formula  space group  system  method  result  experiment
Cd₅S₄Te  R3m  -  PBEsol  atomic volume 26.5 Å³ per atom  -
Pd₃Au₃Sn₂  Pmm2  under 4 GPa pressure  PBEsol  DOS within ~0.2 eV of EF 0.386 states/eV per atom  -
Zr₂TiVSi₄  Pmm2  -  PBEsol  atomic volume 15.8 Å³ per atom  -
InTe  Fm-3m  -  r2SCAN  DOS within ~0.2 eV of EF 0.470 states/eV per atom  -
HfWO5  C2/m  Cm order with 86% unlike pairs  PET-OMat-S (machine-learned potential)  bulk modulus 190 GPa  -
elpasolite K₂NaAlF₆  -  -1.5% (111) biaxial strain  LDA  atomic volume 12.1 Å³ per atom  unstrained K2NaAlF6 (Fm-3m): volume 13.36 Å³/atom (diffraction)
Zn₂SSe  P4̄m2  -  PBE0  calculated direct band gap 3.267 eV  -
Fe₃Co₂Mn  P3̄m1  -  optB86b-vdW  DOS within ~0.2 eV of EF 1.042 states/eV per atom; near-EF spin polarization 26.04 %; highest spin magnetic moment among all atomic sites 2.543 μB  -